{"formula": "Sn2InAgBa", "sg": "I4mm", "case": "(213) surface plane", "xc": "r2SCAN+rVV10", "surface energy [J/m^2]": 0.77}
{"formula": "Pd5GaP", "sg": "P4/mmm", "case": "(100) surface", "xc": "r²SCAN", "surface energy [J/m^2]": 1.47}
{"formula": "GaV7", "sg": "F4132", "xc": "r²SCAN", "volume [Å^3/atom]": 13.4}
{"formula": "In4S5", "sg": "C2/m", "xc": "r²SCAN", "net spin moment [μB/atom]": 0.00}
{"formula": "Sc2NS", "sg": "P63/mmc", "case": "(10-12) surface plane", "xc": "the study of adsorption in HSE06+D4 (starting from r2SCAN's structures)", "E_ads(H) from HSE06+D4 [eV]": -1.65, "E_ads(Cl) from HSE06+D4 [eV]": -4.08, "ΔE_H* − ΔE_Cl* at the HSE06-D4 level [eV]": 2.44}
{"formula": "V2C", "sg": "P-3m1", "xc": "GGA-PBEsol", "compression modulus [GPa]": 235}
{"formula": "RuNb2B2", "sg": "P4/mnc", "case": "interstitial Fe", "xc": "r²SCAN", "remark": "with one B atom pushed out of its site, with the framework broken", "binding energy E_b of one inserted Fe atom [eV]": -4.61}
{"formula": "AlZnSbTe", "sg": "R3m", "xc": "G0W0 with spin-orbit coupling", "computed energy band gap [eV]": 2.07}
{"formula": "Ta3NdO9", "sg": "P21/m", "lab value": "volume 12.79 Å³/atom (diffraction)", "xc": "r²SCAN", "volume [Å^3/atom]": 12.9}
{"formula": "GaKGeS4", "sg": "P21", "xc": "r²SCAN", "volume [Å^3/atom]": 27.0}
{"formula": "ZnCu2SiTe2Se2", "sg": "C2", "xc": "HSE06 with spin-orbit coupling where it matters, at 300 K", "HSE06 hole DOS mass [m0]": 0.51}
{"formula": "monoclinic TaInO4", "lab value": "volume 11.98 Å³/atom (diffraction)", "xc": "r2SCAN+rVV10", "volume [Å^3/atom]": 12.0}